DFT results

Heusler HfCu2Al (space group Fm-3m), Zn substituting for Cu, 1 in 16 | r²SCAN | lattice constant a 6.172 Å | mean distance from the doped site to its 8 nearest neighbours 2.706 Å | change in volume per atom 0.563 %
ScTiPd₆ (space group P4/mmm), neutral palladium-on-titanium antisite, 32-atom host supercell | r²SCAN | mean outward shift of the defect site's first shell of neighbours 0.030 Å | largest shift of a host atom 0.037 Å
GaAl₆P₆As (space group R3m), neutral phosphorus vacancy (site 2 of 6), 42-atom cell, μi = μi(pure element) | PBEsol | defect formation energy 3.54 eV
SiS2 (space group P21/c), In substituting for Si, 1 in 12 | SevenNet-0+D3(BJ) (machine-learned potential) | substitution energy 1.08 eV
(100)-oriented ordered Cd₀.₅Zn₀.₅S₀.₅Se₀.₅ surface (space group Pmn2₁), 8.1 Å thick film | PBEsol+D3(BJ) (remark: doubtful: it includes the strain energy of another functional's geometry) | surface energy 0.64 J/m2
(100)-oriented NpPd₂Ge₂ surface (space group I4/mmm), 4.1 Å thick film | r²SCAN | calculated band gap 0.00 eV
(0001)-oriented Pd₂TeSe₆ surface (space group P3̄1m), 14.5 Å thick film | PBEsol | surface energy 0.27 J/m2
NbV2W9 (space group Immm) | SOGGA11 | calculated band gap 0.00 eV
FeCoAl (space group P3m1), neutral cobalt vacancy (14-fold site), 36-atom host supercell | r²SCAN | density of states within about 0.4 eV of the Fermi level 0.640 states/eV per atom | spin polarisation near the Fermi level -41.84 % | net spin moment of the cell 39.36 μB | largest spin moment on one atom 2.867 μB
In₃AlGa₃P₂As₅ (space group Cm) | r²SCAN | volume 24.4 Å³/atom
Ca3In4O9 (space group R32) | N12 | energy of formation -1.99 eV/atom
Pd5Si (space group Cmcm), Pb substituting for Si, 1 in 6 | r²SCAN | lattice constant a 2.936 Å | lattice constant b 15.77 Å | lattice constant c 7.758 Å | mean distance from the doped site to its 8 nearest neighbours 2.682 Å | change in volume per atom 2.535 %
SbPS4 (space group C2221) | r²SCAN | volume 26.5 Å³/atom; vs experimental value: SbPS4 (P-1): volume 25.58 Å³/atom (293 K, diffraction)
Cu₃P₂O₈ (space group R3), germanium dopant on a phosphorus site (site 2 of 2), 1 in every 4 substituted | r²SCAN (remark: not the ground state) | largest spin moment on one atom 0.674 μB
wurtzite zinc monoselenide, silicon dopant on a selenium site, 1 in every 18 substituted | PBEsol (remark: doubtful) | net spin moment of the cell 0.250 μB | largest spin moment on one atom 0.054 μB
NaAcFeH6 (space group P3m1), neutral Na-on-Fe antisite, 54-atom cell, from the pure elements | PBEsol | defect formation energy 1.83 eV
Cd5ZnS5Te (space group P3m1), neutral Cd vacancy (site 5 of 5), 36-atom cell | B3PW91 | calculated gap between filled and empty levels 0.000 eV
W3VS4Se4 (space group Cm) | r²SCAN | density of states within about 0.4 eV of the Fermi level 0.287 states/eV per atom
WAl, (001) film, thickness ≈ 11 Å, Si substituted for the outermost Al | MS-B86bl | work function 3.65 eV
ZrNb₂V₃Ir₂ (space group C2) | MS1 (remark: doubtful: it includes the strain energy of another functional's geometry) | energy of mixing from ZrNb5Ir2 and ZrV5Ir2 in the P-4m2 structure 15.35 meV/atom
Sr2MgS3 (space group P-3m1), (10-10) surface, 3.5 Å film | HISS | calculated band gap 1.88 eV
Cs₂TcBr₄I₂ (space group I4/mmm), neutral iodine vacancy, 36-atom host supercell | r²SCAN (remark: doubtful: a missing or small moment may come from starting with too little spin, or none) | density of states within about 0.4 eV of the Fermi level 0.872 states/eV per atom
(010)-oriented Cs₂AgVS₄ surface (space group Fddd), 17.4 Å thick film | HSE06 | calculated smallest direct gap 2.011 eV
TaNb5C3 (space group R3), Mo substituting for Ta, 1 in 4 | HSE06 | density of states within about 0.4 eV of the Fermi level 0.277 states/eV per atom
ordered LiYI₂.₅Br₁.₅ (space group Cm) | LDA (remark: doubtful: it includes the strain energy of another functional's geometry) | energy of formation -1.91 eV/atom
Ca₂PdAu₃In₂ (space group P3m1), neutral gold vacancy (next to 1 Au, 4 Ca, 3 In and 3 Pd), 32-atom host supercell | r²SCAN | density of states within about 0.4 eV of the Fermi level 0.430 states/eV per atom
UO3 (space group P212121) | HSE06 | calculated band gap 4.02 eV; vs experimental value: UO3 (phase not stated): band gap 2.3 eV
LiRuO₃ (space group C2/m), neutral oxygen vacancy (site 2 of 2), 30-atom cell, μi = μi(pure element) | optB88-vdW (remark: doubtful: it includes the strain energy of another functional's geometry) | defect formation energy 2.79 eV
(101)-oriented Ti₃Fe₂Al surface (space group P4/mmm), 5.6 Å thick film | PBEsol+DMFT | largest lasting moment of a d shell in the paramagnet 0.495 μB | largest instantaneous moment of a d shell 1.830 μB | mass enhancement of the quasiparticles 1.341
(110)-oriented Y₃Au₂Zn surface (space group P4/mmm), 7.5 Å thick film | r²SCAN+SOC | work function 3.43 eV
marcasite-type ruthenium dinitride, tungsten dopant on a ruthenium site, 1 in every 8 substituted | HSE06 | density of states within about 0.4 eV of the Fermi level 0.199 states/eV per atom
ZnO (space group I4/m), (100) surface, 8.2 Å film | WC | calculated band gap 1.45 eV; vs experimental value: bulk ZnO (phase not stated): band gap 3.35 eV (bulk literature value)